Computed values

- Al2Mn7O6 (C2/m): r2SCAN+rVV10 net moment 1.83 μB/atom
- C7H8Se (P21): rVV10 mean electron mass 1.52 m_e
- GdAgOSe (P4/nmm), on the lattice of LaAgOSe: r²SCAN largest spin moment on one atom 6.755 μB
- SnIn2Ni6Sb (Pmm2): GGA-PBEsol energy of formation -0.17 eV/atom
- Zn4MgS3Se2 (R3m): GGA-PBEsol energy of formation -0.87 eV/atom
- TaLu2LaO7 (Cmcm), under biaxial strain of +1.5% in the (001) plane: GGA-PBEsol calculated smallest direct gap 3.539 eV
- Sn3CuBa (I4mm): SevenNet-l3i5 (machine-learned potential) volume 27.6 Å³/atom
- PtFe2Cr3 (P3m1): r²SCAN (remark: doubtful) density of states within about 0.2 eV of the Fermi level 0.903 states/eV per atom, spin polarisation near the Fermi level 3.29 %, largest spin moment on one atom 3.115 μB
- GeH3BCl5NSi (P21/m): MACE-MPA-0+D3(BJ) (machine-learned potential) energy of formation -0.87 eV/atom
- GeTeS4 (P2/m): r2SCAN+D3(BJ) mean distance from the Ge site to its 6 nearest neighbours 2.442 Å
- In7P2As3Sb2 (Cm): PET-OMat-S (machine-learned potential) volume 30.5 Å³/atom
- ordered Cd0.375Hg0.625O (P1), external pressure of 6 GPa: evGW0@PBEsol calculated smallest direct gap 1.385 eV
- Cu4Ti3 (I4/mmm): r²SCAN volume 13.7 Å³/atom; vs expt.: volume 13.86 Å³/atom (diffraction)
- Pd6Se (R-3m): r²SCAN reflectance at 589 nm 64.75 %, refractive index at 589 nm 2.337, extinction coefficient at 589 nm 3.922, refractive index at 193 nm 1.414, extinction coefficient at 193 nm 1.746
- C2H5N3O3 (Cc), external pressure of 1 GPa: r2SCAN+rVV10 mean electron mass 2.21 m_e
- InZnAu2La (P4/nmm): mBEEF (remark: doubtful: it includes the strain energy of another functional's geometry) energy of formation -0.68 eV/atom